{"formula": "InGaAl₂S₆(010) surface", "sg": "Cm", "case": "5.5 Å film", "xc": "PET-OMat-S+D3(BJ) (machine-learned potential)", "surface energy per unit area [J m⁻²]": 0.5}
{"formula": "MgIn₂TiN₄", "sg": "P6̄m2", "xc": "GGA-PBE", "ΔHf [eV/atom]": -0.4}
{"formula": "KNa2Cl3", "sg": "Immm", "xc": "GGA-PBEsol", "conduction-band effective mass [m_e]": 0.41}
{"formula": "WS2", "case": "In substituting for W in a sheet, 1 in 12", "xc": "r²SCAN", "work function φ [eV]": 5.6}
{"formula": "GaS", "case": "sheet", "xc": "GGA-PBEsol", "remark": "doubtful", "average nearest-neighbor distance ⟨dNN⟩ [Å]": 2.346, "average distance d_avg from Ga to the 4 nearest atoms [Å]": 2.371}
{"formula": "Si₂GeC", "sg": "P4̄m2", "xc": "MACE-MPA-0 (machine-learned potential)", "cell volume per atom [Å^3/atom]": 15}
{"formula": "Hf₃ZrO₈", "sg": "Amm2", "case": "V_Hf⁰ center (site 1 of 2), 24-atom cell", "xc": "PBE0@PBE", "theoretical largest eigenvalue gap in the neighborhood of the Fermi level [eV]": 3.365, "theoretical E_LUMO − E_HOMO [eV]": 2.117, "total spin moment ms of the cell [μ_B]": 4, "maximum atom-resolved spin moment [μ_B]": 0.414}
{"formula": "LiAgF4", "sg": "P21/c", "case": "(001) surface, 4.0 Å film", "xc": "HSE06@PBE", "theoretical energy gap [eV]": 3.8}
{"formula": "rutile SnO₂(100) surface", "sg": "P4₂/mnm", "case": "9.5 Å film", "xc": "PBE+D3", "ionization potential (IP) [eV]": 8.2, "experiment": "SnO2 (rutile, P42/mnm): ionisation energy 8.5 eV"}
{"formula": "InGa₃O₆", "sg": "R3", "xc": "PBE+D3(BJ)", "remark": "doubtful: it includes the strain energy of another functional's geometry", "ΔHf [eV/atom]": -1.8}
{"formula": "Sc₄AlN₅(100) surface", "sg": "C2/m", "case": "18.0 Å film", "xc": "PET-OMAD-S (machine-learned potential)", "surface energy per unit area [J m⁻²]": 3.4}
{"formula": "MgSc", "sg": "R3̄m", "case": "Mgᵢ⁰ center, 32-atom cell, Sc-rich", "xc": "GGA-PBEsol", "defect formation energy [eV]": 1.7}
{"formula": "TaWMo(100) surface", "sg": "I4mm", "case": "4.8 Å film", "xc": "GGA-PBEsol", "surface energy per unit area [J m⁻²]": 3.9}
{"formula": "FeCo₂", "case": "film with its surfaces parallel to the (0001) planes, about 12 Å thick ({111} on the underlying cubic axes), with Pt for the outermost Co", "xc": "GGA-PBE", "DOS within ~0.2 eV of EF [states/eV per atom]": 0.751, "spin polarization near EF [%]": -55.66, "maximum atom-resolved spin moment [μ_B]": 2.709}
{"formula": "HgP₄", "sg": "P2₁/c", "case": "V_P⁰ center (next to 2 P), 40-atom cell, P-rich", "xc": "GGA-PBEsol", "defect formation energy [eV]": 1.1}
{"formula": "Mg₂Ge", "case": "film with its surfaces parallel to the (111) planes, about 11 Å thick, with Be for the outermost Mg", "xc": "rSCAN", "theoretical smallest direct gap [eV]": 0.889}